A slab cut parallel to the (110) plane of Ru2CoCuAl4 (approximately 8 Å thick) was studied in PBEsol, where its net magnetization equals 0.00 Bohr magnetons per atom.
Within PBEsol, MnGaIn (Amm2) is found to have a mean atomic volume of 17.8 Å³ per atom.
Within HSE06@PBE, the (110) surface plane of pyrite-type magnesium ditelluride (9.9 Å thick layer) is found to have a calculated smallest direct gap of 1.795 eV.
Ta5VNi2 (P-4m2) was studied in HSE12s, where its average DOS within approximately ±0.4 eV of the Fermi level equals 0.720 states/eV per atom.
Within MACE-MPA-0 (machine-learned potential), Mg4In3 (Immm) (remark: without LO-TO splitting) is found to have a top zone-centre optical mode of 198 1/cm.
Within r²SCAN+rVV10, Cu substituting for Co (Cu_Co) in FeCo2Pt5Ni2 (P4/mmm) (with 25% copper) is found to have an average DOS within approximately ±0.4 eV of the Fermi level of 0.819 states/eV per atom, a spin polarization near the Fermi level of -57.69 %, a total spin moment per cell of 19.99 Bohr magnetons and a maximum local spin moment of 3.292 Bohr magnetons.
The (110) surface plane of Cs2Ga2As2O (C2/m) (11.4 Å thick layer) was studied in HISS+SOC, where its electron affinity (EA) equals 1.28 eV.
TiWCoNi (Pmmm) was studied in MACE-MPA-0 (machine-learned potential), where its mean atomic volume equals 13.2 Å³ per atom.
Within mBEEF, the (010) surface of ZnSe (Pmmn) (6.1 Å film) is found to have an electron affinity (EA) of 3.82 eV. Experiment gives ZnSe (F-43m) an electron affinity of 4.09 eV (300 K).
Within r2SCAN, the (0001) surface plane of In2Te (P-3m1) (22.1 Å thick layer) is found to have a surface formation energy of 0.30 J/m².
Cd substituting for Y (Cd_Y) in AlB2-type yttrium diboride (substituted fraction x = 1/8) was studied in PBEsol, where its substitutional energy equals 2.91 eV.
Within WC, Y2NiP (Amm2) is found to have a calculated band gap of 0.00 eV.
Within PET-OMat-S (machine-learned potential), a neutral Ag vacancy (V_Ag) in Mg2Y3Ag (P4/mmm) (24-atom cell, chemical potentials of the pure elements) is found to have an E_form of 1.60 eV.
Within BEEF-vdW, Ag2HgSiOTe2Se (Cm) (remark: doubtful: it includes the strain energy of another functional's geometry) is found to have an alloy formation enthalpy from the Cm parent compounds Ag2HgSiOTe3 and Ag2HgSiOSe3 of -1.278 meV/atom.
Within r2SCAN, Fe substituting for V in VIr3 (Pm-3m) (1 in 8) is found to have a lattice parameter a of 3.810 Å, a mean dopant-site bond length (CN = 12) of 2.713 Å and a volume change per atom of 0.022 %.
MgCd2Zn5O8 (Pm) was studied in LDA, where its calculated largest gap near E_F equals 0.271 eV and its calculated electronic gap between occupied and empty levels equals 0.271 eV.
A neutral Fe vacancy (V_Fe) (site 2 of 6) in Fe14GaGe (Cmmm) (32-atom cell, chemical potentials of the pure elements) was studied in r2SCAN, where its E_form equals 2.11 eV.
La3Co3Sb (P63/m) was studied in PBEsol+DMFT, where its largest persistent d-electron local moment in the paramagnet equals 0.582 Bohr magnetons and its highest instantaneous on-site magnetic moment of the d electrons equals 1.543 Bohr magnetons.
The (11-20) surface of Ba3AlN3 (P63/m) (8.0 Å film) was studied in PBEsol, where its surface formation energy equals 0.87 J/m².
Within r2SCAN, Pb substituting for Si (Pb_Si) in SrPt2CuSi2 (P-3m1) (substituted fraction x = 1/8) is found to have a lattice parameter a of 4.211 Å, a c lattice constant of 7.326 Å, a mean dopant-site bond length (CN = 7) of 2.881 Å and a volume change per atom of 3.184 %.
Fe8Si (I4/mmm) was studied in HISS, where its calculated band gap equals 0.00 eV.
BaPtAs2O8 (C2/m) was studied in HSE06, where its calculated largest gap near E_F equals 3.362 eV and its calculated electronic gap between occupied and empty levels equals 3.362 eV.
Re substituting for V in Zn3V2O8 (Cmce) (1 in 4) was studied in DD-PBE0 (remark: doubtful), where its calculated largest gap near E_F equals 2.380 eV. When undoped Zn3V2O8 (Cmce) is measured, the band gap is 2.96 eV (powder, UV-vis absorption edge with integrating sphere).
Ge substituting for As (Ge_As) in CoAsO4 (Pnc2) (substituted fraction x = 1/4) was studied in r²SCAN+rVV10, where its total spin moment per cell equals 1 Bohr magnetons and its maximum local spin moment equals 0.373 Bohr magnetons.